Computed values

Ni2SiGe (Pmc21) / MACE-MPA-0 (machine-learned potential) / mean atomic volume 12.9 Å3/atom
(110)-oriented ordered PbS0.5Se0.5 surface (No. 123), 6.0 Å thick film / TPSS / calculated electronic band gap 1.44 eV [observed: bulk PbS0.5Se0.5 (alloy, Fm-3m): band gap = 0.33 eV (300 K)]
(11-20)-oriented hexagonal CdS surface, 8.4 Å thick film / HSE06@PBE / ionization energy 6.80 eV [observed: CdS (P63mc): ionisation energy = 7.26 eV (photoemission)]
GeS2 (No. 137), 2D form, 1 ML / PBE+D3(BJ) / conduction band minimum below the vacuum level 4.17 eV
ScGaZnO4 (R3m), Cd substituting for Sc, 1 in 4 / GGA-PBEsol / net magnetic moment of the simulation cell (spin only) 0.998 Bohr magnetons / maximum spin magnetic moment on a single atom 0.120 Bohr magnetons
Sn2Ge2S5Se3 (No. 8) / GGA-PBEsol / formation energy from the elements -0.29 eV per atom
Hf2Zr2SeS3Te4, 2D form / r²SCAN / conduction band minimum below the vacuum level 5.04 eV
chalcopyrite AgInS2 (I-42d), neutral In-on-Ag antisite, 32-atom cell, from the pure elements / SevenNet-0 (machine-learned potential) / E_f -0.24 eV